First-principles data

At the DFT-r2SCAN level, a (010)-cut slab of Al2Si2O7 (film thickness ~12 Å, plane indexed on the ordered lattice, Ga replacing the outermost Al atoms) shows a calculated smallest direct gap of 4.868 eV. At the DFT-PBEsol level, the (001) surface of CaZnO2 (Pnma) (16.0 Å film) shows a calculated smallest direct gap of 1.576 eV. At the DFT-r2SCAN level, the (100) surface plane of TlSe-type InGaTe2 (16.5 Å thick film) shows a calculated smallest direct gap of 0.351 eV. At the DFT-HSE06 level, the (010) surface of Cu2SiSeTe2 (Cmc21) (10.5 Å film) shows a calculated smallest direct gap of 0.522 eV. At the DFT-r2SCAN level, Na4OI2 (#139) shows a calculated smallest direct gap of 3.013 eV. At the DFT (LDA) level, the (100) surface plane of InGa2P3 (#12) (11.9 Å thick film) shows a calculated smallest direct gap of 0.462 eV. At the HISS level, the (10-11) surface plane of potassium trifluorostannate(II) (KSnF3) (#148) (10.7 Å thick film) shows a calculated smallest direct gap of 5.129 eV. At the DFT-HSE06 level, the (100) surface plane of BaZrN2 (#129) (4.1 Å thick film) shows a calculated smallest direct gap of 2.455 eV. Measurements on bulk BaZrN2 (P4/nmm) find a smallest direct gap of 1.99 eV (298 K, diffuse reflectance). According to DFT-HSE06, the (010) surface plane of K2PbSeTe (#11) (13.5 Å thick film) has a calculated smallest direct gap of 1.829 eV. According to WC, the (001) surface of Zn2ZrF8 (C2/m) (8.5 Å film) has a calculated smallest direct gap of 5.172 eV. According to HSE06+D3, a free-standing 2D crystal of HfZr2S3Se3 (#146) (number of layers: 3) has a calculated smallest direct gap of 2.075 eV and a hole effective mass (harmonic mean over directions) of 0.229 m0. According to DFT-HSE06, the (010) surface of CaYO2Cl (C2/m) (3.9 Å film) has a calculated smallest direct gap of 4.894 eV. According to HSEsol, the (100) surface plane of GaAl3BAs5 (#44) (7.7 Å thick film) has a calculated smallest direct gap of 1.460 eV. According to HSE06+D3, BiInTe3 (P21/m) has a calculated smallest direct gap of 0.879 eV. According to DFT-HSE06, the (11-20) surface of Cd2HgSSe2 (P3m1) (8.5 Å film) has a calculated smallest direct gap of 1.938 eV. At the DFT-HSE06 level, Rb2TeO2F4 (#12) shows a calculated smallest direct gap of 5.217 eV. At the DFT-HSE06 level, the (010) surface plane of Ti3Pt2NiSi3 (#44) (12.2 Å thick film) shows a calculated smallest direct gap of 0.687 eV. According to DFT-HSE06, In4AlP2As3 (#8) has a calculated smallest direct gap of 1.099 eV. According to vdW-DF-cx, the (100) surface plane of MgZnSe2 (#31) (6.1 Å thick film) has a calculated smallest direct gap of 2.454 eV. According to DFT-HSE06, Ba2AuN (#160) has a calculated smallest direct gap of 1.471 eV. At the HISS+SOC level, the (100) surface plane of LaAgOSe (#129) (10.2 Å thick film) shows a calculated smallest direct gap of 1.895 eV. At the DFT-r2SCAN level, the (0001) surface plane of InSnBr3 (#148) (14.2 Å thick film) shows a calculated smallest direct gap of 2.616 eV. At the DFT-HSE06 level, the (100) surface plane of CuAsSe (#62) (17.4 Å thick film) (remark: doubtful) shows a calculated smallest direct gap of 0.242 eV. According to BEEF-vdW, MgCu2SiS2Se2 (#42) has a calculated smallest direct gap of 1.371 eV.